First-principles data

formula, space group, observed, method, mean atomic volume [Å³/atom]
Sn2GeC, C2/m, -, PET-OMAD-S (machine-learned potential), 21.6
Mn3FeZn2Al2, Fmmm, -, r²SCAN, 13.3
ZnAl2SiAs4, I-42m, -, GGA-PBEsol, 22.2
Ag9Cu, P4/mmm, -, r²SCAN, 16.7
Hf4Ti2PdSb, "Pm, monoclinic", -, r²SCAN, 19.4
L12 TaIr3, -, volume = 14.70 Å³/atom (diffraction), r2SCAN+SOC, 14.8
Hf3Mn2Pd, "P4/mmm, tetragonal", -, GGA-PBEsol, 16.0
HfPtPd2, "P4/mmm, tetragonal", -, GGA-PBEsol, 15.5
Cd4ZnS5, Imm2, -, PET-OMat-S (machine-learned potential), 24.9
Mo2CoNi2Si4, Imm2, -, r²SCAN, 13.8
Cu2InAlS2Se2, "C2, monoclinic", -, r²SCAN, 21.3
MgZnTe2, "Pm, monoclinic", -, HSE, 31.3
Hf3Ti2Se10, C2/m, -, rVV10, 24.5
Ti7Ni6, "R-3m, rhombohedral", -, GGA-PBEsol, 13.2
Sr2ZnNAs, "P21/m, monoclinic", -, HSE, 22.8
copper indium disulfide (CuInS2), "Pnma, orthorhombic", CuInS2 (I-42d): volume = 21.20 Å³/atom (diffraction), PET-OMAD-S (machine-learned potential), 19.1